| formula | symmetry | system | method | remark | result | experiment |
|---|---|---|---|---|---|---|
| B19 TiAu | Pmma | (001) surface | r²SCAN+rVV10 | - | work function 4.49 eV | - |
| CaPd3 | I4/mmm | - | r2SCAN | - | formation energy from the elements -0.51 eV per atom | - |
| DyLiSe2 | R-3m | - | HSE06 | 4f levels left out | calculated smallest valence-to-conduction band separation at the same k-point 3.59 eV | - |
| hexagonal LaBr3 | P63/m | - | HSE06 | - | calculated smallest valence-to-conduction band separation at the same k-point 4.65 eV | optical gap = 5.4 eV (10 K, synchrotron luminescence excitation spectra) |
| BaMo2S6Zr | P-6 | - | r2SCAN | - | net spin moment 0.00 μB/atom | - |
| hexagonal samarium(III) fluoride | P-3c1 | - | r2SCAN | - | crystal density 7.04 g/cc; signed distance to the hull of all other phases (positive above) 8 meV/atom | density = 6.93 g/cm³ (LaF3 type) |
| SiTa4Te4 | Ibam | - | r2SCAN | - | crystal density 8.29 g/cc; signed distance to the hull of all other phases (positive above) -101 meV/atom; cohesive energy (E_coh) 5.66 eV per atom; DOS at the Fermi level 0.08 per eV per atom | - |
| niobium-doped WS2 with a dopant concentration of 10^18.15 cm⁻³, grown at 575 °C and anion share 0.7 | - | - | HSE06 defect energies with mass action | in holes, at the solubility limit | log₁₀ of the upper limit on doping in cm⁻³ 19.64 | - |
| GeLuOs | P-62m | - | r2SCAN | - | crystal density 14.05 g/cc; signed distance to the hull of all other phases (positive above) -9 meV/atom; cohesive energy (E_coh) 6.07 eV per atom; DOS at the Fermi level 0.25 per eV per atom | - |
| BiO2Tl | I-4m2 | - | r²SCAN+rVV10 | - | crystal density 9.15 g/cc; signed distance to the hull of all other phases (positive above) 76 meV/atom; cohesive energy (E_coh) 3.68 eV per atom | - |
| K2O10Sr2Ta3 | I4/mmm | - | r2SCAN | - | formation energy from the elements -3.03 eV per atom | - |
| Pt2SiZn | P6_3/mmc | - | r2SCAN | - | V/N 15.4 Å^3/atom | - |
| CsGeRh | P4/nmm | - | PBE | - | formation energy from the elements -0.38 eV per atom | - |
| B(OMe)2(N1CC1), 450 °C | - | - | B3LYP-D3(BJ) | - | oxide-surface reaction energy -0.54 eV | - |
| Ga2SiZr5 | I4/mcm | - | r2SCAN | - | crystal density 6.47 g/cc; signed distance to the hull of all other phases (positive above) 77 meV/atom; cohesive energy (E_coh) 5.47 eV per atom; DOS at the Fermi level 0.75 per eV per atom | - |
| AuSb2Sm | P4/nmm | - | r²SCAN+rVV10 | 4f moments left out | net spin moment 0.00 μB/atom | - |
| Tl2GaAlO4 | R3 | - | HSE06 | - | calculated smallest valence-to-conduction band separation at the same k-point 3.73 eV; crystal density 7.68 g/cc; signed distance to the hull of all other phases (positive above) 4 meV/atom | - |
| ilmenite-type CuVO3 | R-3 | - | r²SCAN+rVV10 | - | net spin moment 0.00 μB/atom | - |
| Ni4SiTb | Cmmm | - | r2SCAN | - | crystal density 8.79 g/cc; DOS at the Fermi level 0.60 per eV per atom | - |
| Ca2S4Zr | Imma | - | r2SCAN | - | net spin moment 0.00 μB/atom | - |
| LaSI (lanthanum sulfide iodide) | P4/nmm | (001) slab | r²SCAN+D4 | - | E_vac − E_VBM 6.38 eV | - |
| crystal of silicon grown at 1200 °C with gallium impurities at a density of 10^20 cm⁻³ | - | - | HSE (25% exact exchange in Si, 33% in Ge) | - | thermal ionisation energy of the acceptor 0.0513 eV | - |
| Hf2NiS6 | P-3m1 | - | r²SCAN+rVV10 | - | crystal density 5.53 g/cc; signed distance to the hull of all other phases (positive above) 86 meV/atom; cohesive energy (E_coh) 5.35 eV per atom | - |
| LuNi2Si2 | I4/mmm | - | r2SCAN | - | net spin moment 0.00 μB/atom | - |